Simulation summary

We ran DFT-LDA on Y5InN6 (space group C2/m, monoclinic) and found that its electron effective mass m* is 0.27 m₀.
When PbZnSe2 (space group P3m1) (at 2 GPa) is calculated with r²SCAN, the volume is 28.4 Å³/atom.
We ran r²SCAN+rVV10 on Ba3SrTa2O9 (space group P-3m1, trigonal) and found that its orientationally averaged effective hole mass (harmonic average) is 1.562 m₀.
We ran HSEsol on beta-moly disilicide (space group P6_222, hexagonal) (ε_biax = +3% in the (0001) plane, all other strains zero) and found that its theoretical band gap is 0.55 eV.
When wurtzite cadmium(II) selenide is calculated with WC, the volume is 28.4 Å³/atom. When CdSe (P63mc) is measured, the volume is 28.05 Å³/atom (diffraction).
We ran MACE-MPA-0 (machine-learned potential) on ordered In0.75Ga0.25P (space group Pmm2, orthorhombic) and found that its Debye temperature from elastic constants is 301.4 K.
We ran GGA-PBEsol on InGaO3 (space group Cm) and found that its a-axis lattice constant is 12.54 Å, its b lattice parameter is 3.226 Å, its unit-cell edge length c is 6.024 Å, its density ρ is 6.420 g/cm3, its average nearest-neighbor distance is 1.942 Å and its interaxial angle β in the conventional cell is 99.24 °.
We ran GGA-PBE on B1 silver monochloride (-3% biaxial strain parallel to (110)) and found that its theoretical direct band gap is 2.837 eV. As measured, unstrained AgCl (Fm-3m) has a smallest direct gap of 5.1 eV (roughly, at an unstated temperature, from the absorption edge).
We ran r²SCAN on Bi2Os2O7 (space group Fd-3m, cubic) (ε_biax = +1.5% in the (001) plane, all other strains zero) and found that its average nearest-neighbor distance is 2.086 Å, its smallest first-neighbour distance of osmium is 2.016 Å and its longest Os bond length in the first coordination shell is 2.023 Å.
When YGa3 (space group Pm-3m, cubic) is calculated with GGA-PBE, the Poisson's ratio (Voigt–Reuss–Hill average) is 0.263, the speed of sound (longitudinal, polycrystalline) is 4.299 km s⁻¹, the polycrystalline transverse sound velocity is 2.438 km s⁻¹ and the Debye temperature from elastic constants is 299.3 K.
We ran GGA-PBE on Ba2SrPb3O9 (space group Cmmm, orthorhombic) (remark: doubtful) and found that its DOS near EF (about ±0.4 eV) is 0.086 states/eV per atom.
We ran GGA-PBE on B1 magnesium monoxide (+3% biaxial strain parallel to (001)) and found that its orientationally averaged effective hole mass (harmonic average) is 0.821 m₀, its elastic strain energy is 14.21 meV/atom and its ⟨σ∥⟩ (tension positive) is 7.379 GPa.